Simulation summary

* KLiMoO4 (potassium lithium molybdate) (P2_13, no. 198): the Bethe-Salpeter equation (on r2SCAN's bands) BSE binding energy of the lowest singlet exciton 3.258 eV, energy offset ΔE of the lowest optically bright exciton from the lowest singlet state 319 meV, splitting between the lowest singlet and the first non-dark singlet 319 meV, first bright exciton's total oscillator strength 0.23 per nm³, oscillator strength f of the lowest-energy bright exciton, maximized over light polarization 0.2 per nm³, energy of the lowest singlet exciton relative to the lowest triplet 477.5 meV
* BaSrTc2O6 (P6_3/mmc, no. 194): DFT-HSE06 cell volume per atom 13.4 Å3/atom
* spinel zinc thiochromite (Fd-3m, no. 227), element: Cr: r2SCAN+U+V average linear-response Hubbard U (r2SCAN) 5.62 eV, average metal–ligand intersite Hubbard V from linear response (r2SCAN) 0.29 eV
* LiSb(BO3)2 (P-31c, no. 163): DFT-r2SCAN calculated direct gap Eg^dir 4.25 eV
* SrLa2Ga2O7 (I4/mmm): r2SCANh formation enthalpy -3.00 eV atom⁻¹
* S2F2 (C2): r2SCAN+D4 cell volume per atom 20.7 Å3/atom
* Hf6Pt2O (I4/mmm, no. 139): DFT-r2SCAN G 48 GPa, Young's modulus 131 GPa
* RbB3O5 (rubidium triborate) (P2_12_12_1, no. 19), no spin: r2SCAN+rVV10 density 3.05 g cm⁻³, E_coh 6.39 eV atom⁻¹
* Li2UMo2O10 (P-1): DFT-r2SCAN magnetic moment per atom 0.00 μ_B/atom
* CuCr2F8 (P2_1/c, no. 14): r2SCAN+U magnetic moment per atom 0.00 μ_B/atom
* MnCrAsO6 (P-42_1m, no. 113): r2SCAN+U magnetic moment per atom 0.00 μ_B/atom
* Rh3Be4 (I4/mmm, no. 139): DFT-r2SCAN magnetic moment per atom 0.00 μ_B/atom
* NaCaPt2In (Imm2): DFT-r2SCAN formation enthalpy -0.71 eV atom⁻¹
* H2SiO (P-1, no. 2): r2SCAN+D4 cell volume per atom 12.2 Å3/atom
* TaSbO4F2 (Imma): DFT-r2SCAN magnetic moment per atom 0.00 μ_B/atom
* LiMnO2 (lithium manganese dioxide) (P2_1/c, no. 14): DFT-r2SCAN maximum atomic magnetic moment μ_max 3.21 μ_B, saturation magnetization 0.00 T, min(E_non-FM) − EFM -44.7 meV per magnetic atom; vs expt.: LiMnO2 (Pmmn): ordered moment 3.69 μB (for Mn, 11 K, neutron powder diffraction)